compound & symmetry & system & functional & remark & result & experiment \\
\hline
Ga2AlB2As5 & Imm2 & - & r²SCAN & - & lattice constant a 3.740 Å; lattice constant b 19.09 Å; lattice constant c 5.279 Å; density 4.958 g/cm³; mean distance to the nearest neighbour 2.214 Å & - \\
Sc4N2Te3 & Pnma, #62 & -1.5% uniaxial strain parallel to [100] & HSE & - & lattice constant a 6.718 Å; lattice constant b 11.23 Å; lattice constant c 10.67 Å; density 4.873 g/cm³; mean distance to the nearest neighbour 2.339 Å; shortest distance from Sc to its first shell of neighbours 2.009 Å & - \\
Ge2S3H2 & R-3, #148 & (0001)-plane biaxial strain: -0.75% & HSE06+D3 & - & lattice constant a 9.775 Å; lattice constant c 21.93 Å; density 2.674 g/cm³; mean distance to the nearest neighbour 1.819 Å; shortest distance from H to its first shell of neighbours 1.519 Å; longest distance from H to its first shell of neighbours 1.526 Å & - \\
K5PdAgO2 & P4/mmm & +2% uniaxial strain along [001] & HSE & - & lattice constant a 5.333 Å; lattice constant c 9.480 Å; density 2.721 g/cm³; mean distance to the nearest neighbour 2.594 Å; shortest distance from O to its first shell of neighbours 2.079 Å; longest distance from O to its first shell of neighbours 2.079 Å & - \\
Na4MgSi2Se6 & C2 & - & HSE & - & lattice constant a 7.660 Å; lattice constant b 11.85 Å; lattice constant c 7.069 Å; density 3.491 g/cm³; mean distance to the nearest neighbour 2.523 Å; β of the conventional cell 106.7 ° & density 3.506 g/cm³ (monoclinic, from X-ray cell) \\
PdPt3Se8 & R-3, #148 & - & r²SCAN & - & lattice constant a 8.782 Å; lattice constant c 10.67 Å; density 9.255 g/cm³; mean distance to the nearest neighbour 2.550 Å; shortest distance from Se to its first shell of neighbours 2.543 Å; longest distance from Se to its first shell of neighbours 2.899 Å & - \\
WMo2ReS8 & - & two-dimensional structure, uniaxial ε = -1% along the shortest lattice translation & r²SCAN & - & lattice constant a 3.209 Å; lattice constant b 11.08 Å; mean distance to the nearest neighbour 2.395 Å; height between the outermost atoms 3.098 Å; shortest distance from S to its first shell of neighbours 2.379 Å; longest distance from S to its first shell of neighbours 2.413 Å & - \\
Li3PSe4 & Pmn2_1, #31 & - & HSE & - & lattice constant a 8.186 Å; lattice constant b 6.926 Å; lattice constant c 6.545 Å; density 3.291 g/cm³; mean distance to the nearest neighbour 2.323 Å; shortest distance from P to its first shell of neighbours 2.205 Å & - \\
Zr4N4BrClI2 & Fmm2, #42 & - & HSE06+D3 & - & lattice constant a 7.282 Å; lattice constant b 8.187 Å; lattice constant c 18.45 Å; density 4.772 g/cm³; mean distance to the nearest neighbour 2.364 Å & - \\
thortveitite-type Lu2Si2O7 & - & external pressure of 3 GPa & HSE & - & lattice constant a 6.735 Å; lattice constant b 8.796 Å; lattice constant c 4.700 Å; density 6.316 g/cm³; mean distance to the nearest neighbour 1.724 Å & Lu2Si2O7 (C2/m): a = 6.762, b = 8.835, c = 4.711 Å (293 K, X-ray diffraction, on the paper's own axes); Lu2Si2O7 (thortveitite type, monoclinic, C2/m) at ambient pressure: density 6.23 g/cm³ \\
Co2Ag3Al2 & C2/m, #12 & (001)-plane biaxial strain: -2.4% & r²SCAN & - & lattice constant a 8.754 Å; lattice constant b 2.780 Å; lattice constant c 8.143 Å; density 8.313 g/cm³; mean distance to the nearest neighbour 2.517 Å; shortest distance from Ag to its first shell of neighbours 2.644 Å & - \\
As4Te3 & R-3m, #166 & (0001)-plane biaxial strain: +1.6% & r²SCAN & - & lattice constant a 4.059 Å; lattice constant c 39.24 Å; density 6.073 g/cm³; mean distance to the nearest neighbour 2.798 Å; shortest distance from Te to its first shell of neighbours 2.831 Å; longest distance from Te to its first shell of neighbours 2.995 Å & - \\
MgIn2GaSn2 & Ibam, #72 & - & r²SCAN & - & lattice constant a 6.508 Å; lattice constant b 14.40 Å; lattice constant c 6.491 Å; density 6.127 g/cm³; mean distance to the nearest neighbour 2.943 Å & - \\
BaCu2P2 & I4/mmm, #139 & - & r²SCAN & - & lattice constant a 4.000 Å; lattice constant c 12.03 Å; density 5.633 g/cm³; mean distance to the nearest neighbour 2.542 Å; shortest distance from Ba to its first shell of neighbours 3.347 Å; longest distance from Ba to its first shell of neighbours 3.611 Å & - \\
WMo3N4 & C2/m, #12 & -1% uniaxial strain parallel to [001] & r²SCAN & - & lattice constant a 12.42 Å; lattice constant b 2.860 Å; lattice constant c 4.900 Å; density 10.95 g/cm³; mean distance to the nearest neighbour 2.160 Å; shortest distance from N to its first shell of neighbours 2.152 Å & - \\
TaTiPtSe6 & Cm, #8 & external pressure of 2 GPa & r²SCAN+rVV10 & - & lattice constant a 13.21 Å; lattice constant b 3.568 Å; lattice constant c 8.524 Å; density 7.723 g/cm³; mean distance to the nearest neighbour 2.512 Å; shortest distance from Ti to its first shell of neighbours 2.512 Å & - \\
TaRh2 & Cmmm, #65 & (100)-plane biaxial strain: +0.75% & r²SCAN & - & lattice constant a 3.885 Å; lattice constant b 12.10 Å; lattice constant c 3.842 Å; density 14.23 g/cm³; mean distance to the nearest neighbour 2.698 Å; shortest distance from Rh to its first shell of neighbours 2.676 Å & - \\
Hf2Ni2AlAs & I-42d, #122 & -1% uniaxial strain parallel to [001] & HSE & - & lattice constant a 5.852 Å; lattice constant c 11.62 Å; density 9.614 g/cm³; mean distance to the nearest neighbour 2.521 Å; shortest distance from As to its first shell of neighbours 2.512 Å; longest distance from As to its first shell of neighbours 2.512 Å & - \\
CdSnP2 chalcopyrite & - & - & HSE & - & lattice constant a 5.932 Å; lattice constant c 11.58 Å; density 4.776 g/cm³; mean distance to the nearest neighbour 2.532 Å; shortest distance from Cd to its first shell of neighbours 2.582 Å; longest distance from Cd to its first shell of neighbours 2.582 Å & a = 5.9, c = 11.513 Å (X-ray diffraction), density 4.85 g/cm³ (chalcopyrite, 298 K, X-ray) \\
Ta2NbN3 & P-6, #174 & (0001)-plane biaxial strain: +1.5% & r²SCAN & - & lattice constant a 5.293 Å; lattice constant c 2.894 Å; density 11.75 g/cm³; mean distance to the nearest neighbour 2.099 Å; shortest distance from N to its first shell of neighbours 2.055 Å; longest distance from N to its first shell of neighbours 2.199 Å & - \\
Ga2AlN2Sb & P6_3mc, #186 & - & r²SCAN+rVV10 & - & lattice constant a 3.149 Å; lattice constant c 22.74 Å; density 5.377 g/cm³; mean distance to the nearest neighbour 2.047 Å & - \\
Ni7Pd2 & P-31m, #162 & - & r²SCAN & - & lattice constant a 4.440 Å; lattice constant c 6.174 Å; density 9.823 g/cm³; mean distance to the nearest neighbour 2.466 Å & - \\
C8H5ClN4 & P-1 & +1% biaxial strain in the (001) plane & r²SCAN+D3(BJ) & - & lattice constant a 3.728 Å; lattice constant b 9.973 Å; lattice constant c 11.21 Å; density 1.592 g/cm³; mean distance to the nearest neighbour 1.219 Å; shortest distance from C to its first shell of neighbours 1.081 Å & C8H5ClN4 (P-1): a = 3.755, b = 10.098, c = 11.314 Å (187 K, X-ray diffraction, on the paper's own axes) \\
Fe14AlGe & Cmmm, #65 & - & GGA-PBEsol & - & lattice constant a 5.673 Å; lattice constant b 7.886 Å; lattice constant c 7.916 Å; density 8.267 g/cm³; mean distance to the nearest neighbour 2.413 Å & - \\
CrPt & Pmma, #51 & (001)-plane biaxial strain: -2% & r²SCAN & - & lattice constant a 4.335 Å; lattice constant b 2.699 Å; lattice constant c 4.831 Å; density 14.52 g/cm³; mean distance to the nearest neighbour 2.650 Å; shortest distance from Pt to its first shell of neighbours 2.650 Å & - \\
CaRhInSn & Cmc2_1, #36 & external pressure of 2 GPa & r²SCAN & - & lattice constant a 4.364 Å; lattice constant b 10.51 Å; lattice constant c 7.546 Å; density 7.222 g/cm³; mean distance to the nearest neighbour 2.766 Å; mean distance from the Rh site to its 9 nearest neighbours 2.857 Å & - \\
U2Co3Si & P6_3/mmc, #194 & (0001)-plane biaxial strain: +2.4% & GGA-PBEsol & - & lattice constant a 5.158 Å; lattice constant c 7.309 Å; density 13.43 g/cm³; mean distance to the nearest neighbour 2.456 Å; shortest distance from Co to its first shell of neighbours 2.362 Å; longest distance from Co to its first shell of neighbours 2.898 Å & unstrained U2Co3Si (MgZn2 type, P63/mmc): a = 5.139, c = 7.585 Å \\
TaO & I-4m2, #119 & - & r²SCAN & doubtful & lattice constant a 2.799 Å; lattice constant c 6.441 Å & - \\
Pd2NiSi4 & C2/m, #12 & +0.8% uniaxial strain parallel to [100] & r²SCAN & - & lattice constant a 6.481 Å; lattice constant b 3.695 Å; lattice constant c 8.922 Å; density 6.144 g/cm³; mean distance to the nearest neighbour 2.393 Å; shortest distance from Si to its first shell of neighbours 2.330 Å & - \\
BaMg2P2O8 & P-3, #147 & (0001)-plane biaxial strain: -2% & HSE & - & lattice constant a 5.226 Å; lattice constant c 8.248 Å; density 3.199 g/cm³; mean distance to the nearest neighbour 1.674 Å; shortest distance from O to its first shell of neighbours 1.506 Å; longest distance from O to its first shell of neighbours 1.537 Å & - \\
RbAlS2 & Immm, #71 & - & HSE & - & lattice constant a 5.715 Å; lattice constant b 7.057 Å; lattice constant c 11.81 Å; density 2.462 g/cm³; mean distance to the nearest neighbour 2.550 Å; shortest distance from Al to another atom 2.237 Å & - \\
Pt8SeS7 & P1, #1 & -1.6% uniaxial strain parallel to [010] & HSE & - & lattice constant a 6.492 Å; lattice constant b 6.379 Å; lattice constant c 6.661 Å; density 11.22 g/cm³; mean distance to the nearest neighbour 2.319 Å; shortest distance from S to its first shell of neighbours 2.294 Å & - \\